formula & symmetry & functional & volume [Å³/atom] & lab value \\
\hline
orthorhombic NiCuAl & Cmcm, No. 63 & r2SCAN & 12 & - \\
CaRh & Pm-3m & r2SCAN & 20 & - \\
tetragonal PrRuGe & P4/nmm, No. 129 & r2SCAN & 22 & - \\
CuMnCl3 & C2/c & r²SCAN+U & 21 & - \\
B2 CaCd & Pm-3m & r2SCAN & 28 & - \\
natroxalate (Na2C2O4) & - & r2SCAN & 12 & volume 11.92 Å³/atom (295 K, diffraction) \\
BaAl4 & I4/mmm & PBEsol & 23 & - \\
tetragonal Fe3Pt2 & I4/mmm, No. 139 & r2SCAN & 14 & - \\